Calculated properties

## TiNb3S8 (titanium niobium sulfide) (space group P-3m1, #164)
r2SCAN+D3(BJ) results
cell length a: 6.744 angstrom
cell length c: 5.847 angstrom
calculated density: 4.204 g/cm3
mean NN distance: 2.445 angstrom
d_min(Ti–first shell): 2.429 angstrom
longest Ti bond length in the first coordination shell: 2.429 angstrom

## CdSiAs2 (space group Amm2)
r2SCAN results
formation energy: -0.1 eV atom⁻¹
observed: CdSiAs2 (I-42d): formation enthalpy = -74.5 kJ/mol

## Zr3TiSe8 (zirconium titanium selenide) (space group Cmmm, #65)
BEEF-vdW results
atomic volume: 26 Å3/atom

## HfSiO4 (space group F-43m, #216)
evGW0@r2SCAN results
calculated minimum direct band gap: 7.436 eV

## MnIr2Ge (manganese iridium germanide) (space group Fm-3m, #225), fixed ZnIr2Ge cell
PBEsol+SOC results
calculated bandgap energy: 0.0 eV

## beta-Cr2N (space group P-31m), at 12 GPa
r2SCAN results
relative change in volume ΔV/V_0: -3.456 %

## orthorhombic perovskite ZrSrO3 (space group Pnma, #62), +1.2% [100] uniaxial strain
PBEsol results
atomic volume: 14 Å3/atom
observed: unstrained ZrSrO3 (Pnma): volume = 13.79 Å³/atom (diffraction)

## SrZn2Te3 (strontium zinc telluride) (space group P-3m1, #164)
r2SCAN results
spectral reflectance at 589 nm: 36.80 %
589 nm refractive index: 3.911
absorption index k at 589 nm: 0.796
193 nm refractive index: 1.052
absorption index k at 193 nm: 2.066